| Formula | Space group | measured | Method | Volume per atom [A^3/atom] |
|---|---|---|---|---|
| Ga1 V5 | Cmmm | - | r²SCAN | 14 |
| Ga3 La1 Pd2 | P6/mmm | volume = 18.29 Å³/atom (diffraction) | r²SCAN | 18 |